Simulation summary

formula	symmetry	system	expt.	method	remark	theoretical maximum bandgap in the neighbourhood of the Fermi energy [eV]	theoretical HOMO-LUMO gap [eV]
ordered Mg0.5Cd0.5Se	R3m, #160	-	-	HSE06@PBE	-	2.137	2.137
Al4SiO8	C2/m, #12	neutral O_i, 26-atom cell	undoped Al4SiO8 (mullite, Pbam): band gap = 7.7 eV (single crystal, 2:1-mullite)	LAK	-	4.894	4.894
AlN	F-43m	-	band gap = 5.4 eV (zincblende, indirect)	revPBE+D3	-	3.325	3.325
LaAlO3	I4/mcm	neutral Al vacancy, 40-atom cell	undoped LaAlO3 (R-3c): band gap = 5.6 eV (single crystal, optical measurement)	DFT (PBE)	-	3.525	0.000
AlBNP	P-6m2, #187	Ti_Al, under +1.5% of biaxial strain in the (0001) plane (on the ordered crystal's own axes), 25% Ti	-	PBE+D3(BJ)	-	0.458	0.000
MgCdZnTe3	P3m1	Sb substituting for Te (next to 4 Cd), 1 in 18	-	DFT (r2SCAN)	doubtful: the moment doesn't fit the electron count, so bands are partly filled on this k-mesh	1.204	0.000
Ba2F2BrCl	P4mm	neutral Cu interstitial, 24-atom cell	-	DFT (PBEsol)	-	2.407	0.000
In3GaP4	P1	neutral In vacancy (site 2 of 3), 32-atom cell	In0.75Ga0.25P (P63mc): band gap = 1.6 eV (nanostructure, 10 K, photoluminescence assigned to band-to-band emission)	hybrid DFT (HSE06)	-	1.264	0.000